AlO6ScY2 (space group C2/m)
functional: evGW@r2SCAN
calculated smallest direct gap: 6.821 eV

Ag2AsCs4P (space group Amm2)
functional: DFT (PBEsol)
calculated smallest direct gap: 0.918 eV

NaNbO6W (space group P-421m), +0.5% biaxial strain in the (001) plane
functional: GW (G₀W₀@HSE06)
calculated smallest direct gap: 4.349 eV

B4N2PAs (space group Cm)
functional: hybrid DFT (HSE06)
calculated smallest direct gap: 1.117 eV

chalcopyrite silver aluminum selenide, -0.5% biaxial strain in the (001) plane
functional: mTASK
calculated smallest direct gap: 3.044 eV
measured: unstrained AgAlSe2 (I-42d): band gap 2.7 eV (powder, diffuse reflectance)

C28H14Cl2N4 (space group P-1), +2.25% biaxial strain in the (001) plane
functional: HSE06+D3(BJ)
remark: doubtful: the k-mesh, or the interpolation on it, may be too coarse
calculated smallest direct gap: 0.234 eV

LuN2Y (space group P-3m1), at 4 GPa
functional: hybrid DFT (HSE06)
calculated smallest direct gap: 1.521 eV
median energy of the optical transitions: 5.182 eV

Br3C3N3 (space group C2/c)
functional: r2SCAN+D3(BJ)
calculated smallest direct gap: 3.710 eV

carbon diselenide (space group Pnma), at 8 GPa
functional: HSE06+D3
calculated smallest direct gap: 1.535 eV

AlCl4Ga3S4 (space group Cm)
functional: evGW@r2SCAN
calculated smallest direct gap: 6.246 eV

CdHgMgTe4Zn (space group Pmm2), +2% uniaxial strain along [010]
functional: mBJ
calculated smallest direct gap: 1.481 eV

Sr3NbN3 (space group Cmcm)
functional: hybrid DFT (HSE06)
calculated smallest direct gap: 1.772 eV

thortveitite-type indium disilicate, +2% uniaxial strain along [001], other dimensions held
functional: HSE06@PBE
calculated smallest direct gap: 4.558 eV

cooperite (platinum(II) sulfide), +1.5% biaxial strain in the (001) plane, other dimensions held
functional: DFT (r2SCAN)
calculated smallest direct gap: 0.618 eV
measured: unstrained PtS (P42/mmc): band gap 0.64 eV (thermal gap)

AsGa3In2Sb4 (space group R3m)
functional: hybrid DFT (HSE06)
calculated smallest direct gap: 0.174 eV

AgK5O2Se (space group P4/mmm), on the lattice of K5AgO2Po
functional: hybrid DFT (HSE06)
calculated smallest direct gap: 2.656 eV
hole mass (harmonic mean over directions): 2.043 m_e
shear modulus (Hill average): 10.13 GPa
Young's modulus (Hill average): 25.51 GPa
elastic constant C11: 32.62 GPa
elastic constant C12: 5.42 GPa

sulfur trioxide (space group P-421c), at 4 GPa
functional: HSE06+D3(BJ)
calculated smallest direct gap: 7.721 eV

H2OSe (space group Pca21), at 3 GPa
functional: RS-DDH
calculated smallest direct gap: 3.581 eV

MgSSeSn, two-dimensional structure
functional: DFT (r2SCAN)
calculated smallest direct gap: 2.120 eV

Al4CdSb4Se (space group R3m)
functional: hybrid DFT (HSE06)
calculated smallest direct gap: 1.515 eV

CdSe (space group R-3m)
functional: HSE06+D3
calculated smallest direct gap: 1.343 eV
shear modulus (Hill average): 11.30 GPa
Young's modulus (Hill average): 29.45 GPa
elastic constant C11: 75.06 GPa
elastic constant C12: 37.42 GPa
elastic constant C13: 7.38 GPa
measured: CdSe (P63mc): shear modulus 15.3 GPa, Young's modulus 50 GPa; CdSe (wurtzite, P63mc): band gap 1.75 eV (298 K)

Na2SSe (space group P63mc), +0.8% biaxial strain in the (10-10) plane
functional: hybrid DFT (HSE06)
calculated smallest direct gap: 1.838 eV
hole mass (harmonic mean over directions): 0.902 m_e
energy relative to the unstrained cell: 0.325 meV/atom
mean in-plane stress, positive in tension: 0.390 GPa

Ca4NiSe6 (space group R-3c)
functional: hybrid DFT (HSE06)
calculated smallest direct gap: 0.549 eV

ZrGeO4 (space group I41/a), -0.5% biaxial strain in the (001) plane
functional: hybrid DFT (HSE06)
calculated smallest direct gap: 6.081 eV
energy relative to the unstrained cell: 0.893 meV/atom
mean in-plane stress, positive in tension: -2.497 GPa

BeO (space group P42/mnm)
functional: DFT (LDA)
calculated smallest direct gap: 7.564 eV
measured: BeO (P63mc): band gap 10.6 eV

ILu3O4 (space group P4/mmm), on the lattice of Lu3O4At
functional: DD-PBE0
calculated smallest direct gap: 3.060 eV

C6F15P (space group R-3)
functional: r2SCANh
calculated smallest direct gap: 6.155 eV

K2TlAs (space group Amm2)
functional: hybrid DFT (HSE06)
calculated smallest direct gap: 0.752 eV
hole mass (harmonic mean over directions): 0.548 m_e

SrTiV2O8 (space group C2/m)
functional: hybrid DFT (HSE06)
calculated smallest direct gap: 3.903 eV
energy relative to the P-3m1 structure: -9.41 meV/atom

In2O3 (space group C2/m), on the lattice of Sc2O3
functional: hybrid DFT (HSE06)
calculated smallest direct gap: 2.884 eV
measured: unstrained In2O3 (Ia-3): band gap 2.6 eV

Ge4PbSe5 (space group Immm)
functional: hybrid DFT (HSE06)
calculated smallest direct gap: 0.285 eV

O6Sr2TiZr (space group P21/c), on the lattice of Sr2ZrSnO6
functional: hybrid DFT (HSE06)
calculated smallest direct gap: 4.033 eV